Benchmark for BaW2TeO9 (P21)

Volume
- calculated, DFT (r2SCAN): 14.13 Å³/atom
- expt.: 13.97 Å³/atom (293 K, diffraction)